Sc4CdSnC2 (space group P-6m2) by SevenNet-l3i5 (machine-learned potential) → B0 81 GPa
Ni2CuIn3 (space group Cmmm), same cell size and shape as Ni2AuIn3 by r2SCAN meta-GGA → density of states N(E) averaged over approximately EF ± 0.2 eV 0.484 states/eV per atom
CdCl2, free-standing 2D crystal by HSE06 hybrid DFT → ionization potential (IP) 9.0 eV
2H-WSe2, at p = 6 GPa by rev-vdW-DF2 → cell length a 3.243 angstrom, c 12.38 angstrom, density 10.07 g cm⁻³, avg. NN distance rNN 2.523 angstrom, minimum first-shell distance around Se 2.523 angstrom, longest center-to-vertex distance in the Se coordination polyhedron 2.523 angstrom [experiment: WSe2 (2H, P63/mmc) at ambient pressure: a = 3.286 Å; WSe2 (P63/mmc) at ambient pressure: density = 9.2 g/cm³]
ordered Sn0.25Ge0.75 (space group R3m) by PET-OMAD-S (machine-learned potential) → formation energy 0.0 eV/atom
ordered Cd0.8Hg0.2S (space group Imm2) by DFT (PBEsol) → B0 61 GPa
L12 Ni3Fe (space group Pm-3m), biaxial ε∥ = +1%, (001) plane by DFT (PBEsol) → density of states N(E) averaged over approximately EF ± 0.2 eV 0.762 states/eV per atom, Fermi velocity averaged over the Fermi surface 2.876 10⁵ m/s, spin polarisation near the Fermi level -58.99 %, maximum site-projected spin moment 2.839 Bohr magnetons, strain energy Es 1.790 meV/atom, half-trace of the in-plane stress tensor (compression negative) 2.737 GPa [experiment: unstrained Ni3Fe (Cu3Au type, Pm-3m): ordered moment = 2.97 μB (for Fe, ordered, neutron diffraction)]
ordered Cd0.5Zn0.5S0.5Se0.5 (space group P3m1) by Stillinger-Weber (force field) → volume per atom 24 Å3/atom
ordered Sn0.1Ge0.9 (space group Cm) by PET-OMAD-S (machine-learned potential) → lowest ω_opt(Γ) (< 0 if imaginary) 49.79 1/cm
ordered Cd0.5Hg0.5Te (space group P-4m2) by DFT (PBE) (remark: doubtful) → Hill-averaged shear modulus GH 11.65 GPa, aggregate Young's modulus Y (VRH) 31.41 GPa, elastic constant C11 52.95 GPa, elastic constant C12 20.38 GPa, elastic constant C13 29.57 GPa, elastic constant C33 44.54 GPa
NiAs-type NiS, initially P-3m1 by DFT (PBE) → volume per atom 13 Å3/atom [experiment: volume = 13.71 Å³/atom (300 K, diffraction)]
ordered Mg0.5Zn0.5O (space group P3m1) by DFT (PBEsol) (remark: doubtful: it includes the strain energy of another functional's geometry) → formation energy -2.1 eV/atom